Task: estimate the DFT (r2SCAN) result for ZrHf₃O₈ [Pnnn].
Answer: shear modulus 65 GPa and E-modulus 175 GPa

Q: What does DFT (r2SCAN) give for WTaB₂ [I4₁md]?
A: The shear modulus is 222 GPa and the E-modulus is 545 GPa.

Q: What does r2SCAN+rVV10 give for MgPb₄SeS₄ [I4/m]?
A: The shear modulus is 27 GPa and the E-modulus is 68 GPa.

Q: What does r2SCAN+rVV10 give for NaGeS₂ [R3̄m]?
A: The shear modulus is 32 GPa and the E-modulus is 81 GPa.

Q: What does DFT (r2SCAN) give for Sc2In2N [R-3m]?
A: The shear modulus is 40 GPa and the E-modulus is 105 GPa.

In experiments on InP (F-43m), the shear modulus is 33 GPa and the Young's modulus is 89 GPa.
Task: estimate the r2SCAN+rVV10 result for wurtzite indium phosphide [P6₃mc].
Answer: shear modulus 33 GPa and E-modulus 86 GPa

Q: What does r2SCAN+rVV10 give for AlSi₄C₄N [Pmc2₁]?
A: The shear modulus is 184 GPa and the E-modulus is 433 GPa.

Q: What does r2SCAN+U give for VPbTl₂O₄ [P2₁/m]?
A: The shear modulus is 11 GPa and the E-modulus is 29 GPa.

Task: estimate the r2SCAN+rVV10 result for Ag₃LiSi₂O₆ [Pca2₁].
Answer: shear modulus 28 GPa and E-modulus 77 GPa

Task: estimate the DFT (r2SCAN) result for SnHfGeO₆ [P4₂nm].
Answer: shear modulus 114 GPa and E-modulus 294 GPa

Q: What does r2SCAN+rVV10 give for Ga₂HgSe₂ [P6̄m2]?
A: The shear modulus is 15 GPa and the E-modulus is 38 GPa.

Q: What does DFT (r2SCAN) give for PbAgLiTe₂ [P3m1]?
A: The shear modulus is 17 GPa and the E-modulus is 46 GPa.

Task: estimate the DFT (r2SCAN) result for Al4B6O15 [R3].
Answer: shear modulus 80 GPa and E-modulus 195 GPa

Q: What does DFT (r2SCAN) give for Ga₃Co₂Mn₅V₂ [Immm]?
A: The shear modulus is 78 GPa and the E-modulus is 190 GPa.

Q: What does DFT (r2SCAN) give for ZnAl5 [P63/mmc]?
A: The shear modulus is 42 GPa and the E-modulus is 109 GPa.

Q: What does DFT (r2SCAN) give for Ru₄La₅P₄O₆ [I4/mmm]?
A: The shear modulus is 46 GPa and the E-modulus is 117 GPa.

Task: estimate the DFT (r2SCAN) result for Ni₂CaSi₂ [I4/mmm].
Answer: shear modulus 63 GPa and E-modulus 159 GPa

Task: estimate the r2SCAN+U result for Co₃CuAg₂O₆ [P3̄m1].
Answer: shear modulus 63 GPa and E-modulus 170 GPa

Q: What does DFT (r2SCAN) give for MnUC₂ [P4/nmm]?
A: The shear modulus is 116.5 GPa and the E-modulus is 274 GPa.

Q: What does r2SCAN+D4 give for W2SeS3 [P-6m2]?
A: The shear modulus is 40 GPa and the E-modulus is 97 GPa.

Task: estimate the DFT (r2SCAN) result for CuKCs₂SiTe₄ [P2₁2₁2₁].
Answer: shear modulus 9 GPa and E-modulus 21 GPa

Experiment gives TaB2 (P6/mmm) a shear modulus of 228 GPa (powder) and a Young's modulus of 551 GPa (powder).
Task: estimate the DFT (PBEsol) result for AlB2-type tantalum diboride [P6/mmm].
Answer: shear modulus 215 GPa and E-modulus 527 GPa

Task: estimate the DFT (r2SCAN) result for Co₃Mn [Cmmm].
Answer: shear modulus 110 GPa and E-modulus 275 GPa

Q: What does r2SCAN+rVV10 give for silicon disulfide [I4₁/acd]?
A: The shear modulus is 16 GPa and the E-modulus is 38 GPa.

Task: estimate the r2SCAN+U result for AgPb2Ni2V3O12 [I41/acd].
Answer: shear modulus 46 GPa and E-modulus 120 GPa

Q: What does DFT (r2SCAN) give for Cu₃GeSe₄ [I4̄2m]?
A: The shear modulus is 26 GPa and the E-modulus is 70 GPa.

Q: What does DFT (PBEsol) give for Cr₄Ti₃C₇ [R3̄m]?
A: The shear modulus is 204 GPa and the E-modulus is 504 GPa.

Q: What does r2SCAN+rVV10 give for ZnHgS₂ [I4̄2d]?
A: The shear modulus is 23 GPa and the E-modulus is 62 GPa.

Q: What does DFT (PBEsol) give for Ti3Te2 [I4/mmm]?
A: The shear modulus is 37 GPa and the E-modulus is 89 GPa.

Q: What does DFT (PBEsol) give for Hg2Mo2O7 [P-1]?
A: The shear modulus is 11 GPa and the E-modulus is 28 GPa.

Task: estimate the r2SCAN+U result for NbTiO₂ [R3̄m].
Answer: shear modulus 120 GPa and E-modulus 308 GPa

Q: What does DFT (r2SCAN) give for Ga₁₂Zn₁₂MgLi₄ [I4̄3m]?
A: The shear modulus is 24 GPa and the E-modulus is 65 GPa.